DFT-LDA predicts that Cu3Sn (P6_3/mmc, #194) (-1% biaxial strain in the (0001) plane) has a volume of 13.3 Å3/atom. When unstrained Cu3Sn (Cmcm) is measured, the volume is 14.29 Å³/atom (293 K, diffraction).

SevenNet-l3i5 (machine-learned potential) gives OsSi2 (P4/mmm, #123) a volume of 14.7 Å3/atom.

GGA-PBEsol predicts that PdPt (C2/m, #12) has a volume of 14.8 Å3/atom.

PET-OMAD-S (machine-learned potential) gives CdHg4S2Se3 (R3m, #160) a volume of 27.2 Å3/atom.

r²SCAN gives Mg3V2O8 (Cmce, #64) (+1% biaxial strain in the (100) plane) a volume of 11.1 Å3/atom.

HSE gives YPdZn4 (R3m, #160) a volume of 17.0 Å3/atom.

r²SCAN predicts that NiPtCu8 (P4/m, #83) has a volume of 11.8 Å3/atom.

PET-OMAD-S (machine-learned potential) predicts that LaSi3Ge2 (Imm2, #44) has a volume of 18.7 Å3/atom.

MS2 gives MgPt6Sn (P4/mmm, #123) a volume of 15.3 Å3/atom.

OFR2 predicts that beta-SrSi2 (I4_1/amd, #141) has a volume of 22.4 Å3/atom. As measured, it has a volume of 22.63 Å³/atom (diffraction).

GGA-PBEsol gives K2ScSbS4 (P2/m) a volume of 23.8 Å3/atom.

GGA-PBEsol predicts that Sn4Zn2SeTe5 (P3m1, #156) has a volume of 27.4 Å3/atom.

MS0 gives AlGa3Sb2Bi2 (Fmm2, #42) a volume of 30.5 Å3/atom.

HSE predicts that InVO4-V has a volume of 10.9 Å3/atom. In experiments on InVO4 (Cmcm), the volume is 13.53 Å³/atom (diffraction).

GGA-PBEsol predicts that KVBr6 (F-43m) has a volume of 32.0 Å3/atom.

GGA-PBEsol predicts that Sc2InN3 (P-3m1, #164) has a volume of 11.7 Å3/atom.